Zn2TiSe4 in I-42m by MS1 → volume 25.4 Å³ per atom
SrPtPb in #198 by BEEF-vdW → volume 31.7 Å³ per atom
Se in #67 by optB88-vdW → volume 30.8 Å³ per atom [measured: Se (P21/c): volume 30.28 Å³/atom (diffraction)]
RuCu2 in #164 by DFT-r2SCAN → volume 12.4 Å³ per atom
ScNiC2 in #129 by PET-OMat-S (machine-learned potential) → volume 10.3 Å³ per atom
Cu4Zr2Te5S in #8, (001) plane strained biaxially by +4.5% by DFT-HSE06 → volume 26.0 Å³ per atom
InSbSTe2 in #44 by DFT-r2SCAN (remark: doubtful: it relaxed to a cell whose proportions differ from the given one's by over 8%) → volume 29.7 Å³ per atom
YNi2 in #227 by AM05 → volume 14.7 Å³ per atom [measured: volume 15.26 Å³/atom (diffraction)]